First-principles data

Al3InN4 [Cm], (010) surface, 6.4 Å film by MACE-MPA-0 (machine-learned potential) -> specific surface energy 1.66 J/m²
AlCu [R-3m], (10-10) surface, 4.0 Å film by DFT-PBE -> electronic density of states near the Fermi level (within about 0.2 eV) 0.466 states/eV per atom
NiAu [C2/m], (001) surface, 8.6 Å film by vdW-DF-C09 -> magnetic moment 0.22 μ_B/atom
monoclinic Mg2O3Zn [P2/m] by DFT (LDA) -> length of lattice vector a 5.122 Å, unit-cell edge length b 2.962 Å, c lattice constant 7.243 Å, ∠(a, c) of the conventional cell 90.03 deg
trigonal S4SeTeZn6 [P3m1], antimony-on-zinc substitution (SbZn) (site 3 of 6), 1 out of 18 by DFT-PBEsol -> length of lattice vector a 3.891 Å, c lattice constant 19.71 Å, avg. dopant–NN distance (4 neighbors) 2.830 Å, change in average atomic volume 1.975 %
(10-10)-oriented trigonal AuCuSb2 surface [P-3m1], 7.4 Å thick film by PET-OMat-S (machine-learned potential) -> specific surface energy 0.31 J/m²
hexagonal S2W [P6_3/mmc], two-dimensional crystal, 3 monolayers by r2SCAN+rVV10 -> electron affinity (EA) 4.07 eV; vs measured: S2W (R3m): electron affinity 3.62 eV (film, 1 layer, inverse photoemission with UPS)
MgZnO2 [R3m], (11-20) surface, 4.9 Å film by PET-OMat-S+D3(BJ) (machine-learned potential) -> specific surface energy 1.46 J/m²
monoclinic Mo3Te8Ti [Pm] by PBE+D3(BJ) -> cell volume per atom 24.1 Å³ per atom
(11-20)-oriented hexagonal NaPSn surface [P6_3mc], 7.9 Å thick film by DFT-PBEsol (remark: doubtful: it includes the strain energy of another functional's geometry) -> specific surface energy 0.63 J/m²
rutile F2Ni [P4_2/mnm] by DFT-PBEsol (remark: doubtful) -> heat of formation -1.41 eV per atom; vs measured: formation enthalpy -2.3 eV/atom (298 K)
tetragonal AgCuIn4 [I422] by MACE-MPA-0 (machine-learned potential) -> cell volume per atom 21.8 Å³ per atom
monoclinic ordered Ge0.75Si0.25 [C2/m], biaxially strained by +0.8% in the (100) plane ({111} in cubic notation) by DFT-r2SCAN -> calculated maximum gap around the Fermi energy 0.482 eV, calculated occupied-unoccupied gap 0.482 eV
CrPAs [C2/m], (100) surface, 7.3 Å film by DFT-PBEsol (remark: doubtful) -> specific surface energy 1.54 J/m²
hexagonal NbSSe [P6_3mc], two-dimensional crystal, 4 monolayers by PBE+D3(BJ) (remark: doubtful) -> work function 5.63 eV
(110)-oriented cubic NbRu2Ti surface [Fm-3m], 6.6 Å thick film by DFT (LDA) (remark: doubtful) -> electronic density of states near the Fermi level (within about 0.2 eV) 0.689 states/eV per atom